Within revPBE, a (110) slab of SrMg (space group No. 221) (17.8 Å film) is found to have a workfunction of 2.74 eV. A two-dimensional crystal of Sn<sub>2</sub>GeTeSe<sub>5</sub> was studied in PBEsol, where its formation energy per atom equals -0.20 eV atom⁻¹. Within r2SCAN, Mn substituting for Ru (site 2 of 2) in OsRu3B8 (space group Amm2) (1 in 9) (remark: doubtful: it includes the strain energy of another functional's geometry) is found to have a substitution energy E<sub>sub</sub> of 0.10 eV. A two-dimensional crystal of Al<sub>2</sub>In<sub>3</sub>GaSe<sub>6</sub> was studied in PBE0@PBE (remark: doubtful), where its ionization potential equals 6.74 eV. Within r2SCAN, Ga<sub>Ge</sub> (site 2 of 2) in PtPdGeSi (space group No. 6) (25% Ga) is found to have a cell parameter a of 5.654 Å, a b lattice parameter of 3.573 Å, a unit-cell edge length c of 6.158 Å, an average bond length at the dopant site (8 nearest neighbors) of 2.674 Å and a relative change in volume per atom of -0.659 %. Experiment gives unstrained GeTe (R3m) a = 4.16, c = 10.677 Å (powder XRD). alpha-GeTe (under -1.5% of biaxial strain in the (0001) plane) was studied in PBEsol, where its cell parameter a equals 4.100 Å and its unit-cell edge length c equals 10.62 Å. Within r2SCAN, CuPt-ordered InGaP<sub>2</sub> is found to have an elastic stiffness constant C<sub>44</sub> of 38.12 GPa, a ν<sub>H</sub> of 0.262, a polycrystalline longitudinal elastic wave velocity v<sub>l</sub> of 5.455 km/s, a shear sound speed (polycrystalline) of 3.099 km/s and a Debye temperature from elastic wave velocities of 360.7 K. Mg<sub>2</sub>PBr (space group No. 187) was studied in TPSS, where its volume equals 24.9 A^3/atom. TaNbAsP (space group Imm2) was studied in PBEsol, where its density of states N(E) averaged over approximately E<sub>F</sub> ± 0.2 eV equals 0.163 states/eV per atom and its mean Fermi speed equals 3.500 10⁵ m/s. A two-dimensional crystal of GeSb<sub>2</sub>Se<sub>2</sub>Te<sub>2</sub> (space group No. 160) (2 layers) was studied in optB88-vdW (remark: doubtful), where its ionization potential equals 4.85 eV. A (11-20) slab of NaLi<sub>5</sub>P<sub>2</sub> (space group No. 156) (4.3 Å film) was studied in PBEsol, where its electron affinity (EA) equals 2.19 eV. A (100) slab of CaCdF<sub>4</sub> (space group No. 12) (6.2 Å film) was studied in HSE06@PBE, where its ionization potential equals 9.69 eV. Si<sub>2</sub>GeSn (space group No. 156) was studied in PBE, where its density of states N(E) averaged over approximately E<sub>F</sub> ± 0.2 eV equals 0.111 states/eV per atom. Within PBEsol, SnCSi<sub>6</sub> (space group No. 6) is found to have a bulk elastic modulus of 99 GPa. A (110) slab of K<sub>2</sub>BrI (space group No. 123) (14.8 Å film) was studied in WC, where its theoretical band gap E<sub>g</sub> equals 3.58 eV. Within PBEsol, Na2AlGaF8 (space group Amm2) (remark: doubtful: the cell and its end members may not have kept one structure) is found to have a formation energy referenced to the Cmcm phases of NaAlF<sub>4</sub> and NaGaF<sub>4</sub> of 4.596 meV/atom. When SiO2 (amorphous) is measured, the ionisation energy is 9.4 eV. A (0001) slab of low quartz (SiO<sub>2</sub>) (10.9 Å film) was studied in LDA, where its ionization potential equals 8.65 eV. Within PET-MAD-S 1.6 (machine-learned potential), AuCuSn8 (space group C222) is found to have a lowest zone-center optical phonon frequency (negative if imaginary) of 31.93 cm-1. The (001) surface of AuIn2Sn2 (space group C2/m) (12.7 Å film) was studied in PBE, where its density of states N(E) averaged over approximately E<sub>F</sub> ± 0.2 eV equals 0.504 states/eV per atom. A two-dimensional crystal of GeBi<sub>2</sub>S<sub>2</sub>Te<sub>2</sub> (space group No. 160) (2 layers) was studied in rVV10, where its theoretical smallest valence-to-conduction band gap at the same k-point equals 0.382 eV. Within PBEsol, Al<sub>Si</sub> (site 1 of 4) in ZrTi<sub>3</sub>Si<sub>4</sub> (space group No. 6) (12.5% Al) is found to have a density of states N(E) averaged over approximately E<sub>F</sub> ± 0.4 eV of 0.432 states/eV per atom. A (100) slab of NiCu<sub>6</sub> (space group No. 12) (4.1 Å film) was studied in EAM (force field), where its surface energy equals 2.29 J/m². Within HSE06@PBE, the (010) surface of SnGeO4 (space group P21212) (5.1 Å film) is found to have a theoretical band gap E<sub>g</sub> of 2.24 eV. Neutral Zr<sub>Ti</sub> in ZrTiN<sub>2</sub> (space group No. 166) (28-atom cell, from the pure elements) was studied in BLYP (remark: doubtful: it includes the strain energy of another functional's geometry), where its formation energy E<sub>f</sub> equals 0.46 eV. Within PBE, the (11-20) surface of In2AlAsSb2 (space group P3m1) (8.8 Å film) is found to have an electron affinity (EA) of 3.73 eV. Within MACE-MPA-0 (machine-learned potential), NaBaPbReO<sub>6</sub> (space group No. 216) is found to have a maximum zone-centre phonon frequency ω<sub>max</sub> of the modelled cell of 801.6 cm-1. Within PBE, a neutral Sn vacancy in HfSnSi2O8 (space group I-4m2) (48-atom cell) is found to have a net μ<sub>spin</sub> per cell of 3.999 μB and a highest spin magnetic moment among all atomic sites of 0.297 μB. Within AM05, a (10-10) slab of Zr<sub>2</sub>NbC<sub>2</sub>N (space group No. 164) (8.4 Å film) is found to have a workfunction of 3.27 eV. A neutral Hf vacancy in Hf3InN4 (space group Pm-3m) (32-atom cell) was studied in WC, where its density of states N(E) averaged over approximately E<sub>F</sub> ± 0.4 eV equals 0.188 states/eV per atom. Within rSCAN, a sheet of CrSiTe3 is found to have an ionization potential of 5.26 eV. Ga<sub>Si</sub> in Ge<sub>3</sub>Si (space group No. 115) (1 in 8) was studied in PET-MAD-S 1.6 (machine-learned potential), where its substitution energy E<sub>sub</sub> equals -0.25 eV. A (110) slab of NaLaO<sub>2</sub> (space group No. 141) (6.8 Å film) was studied in PBE+rVV10L, where its electron affinity (EA) equals 1.86 eV.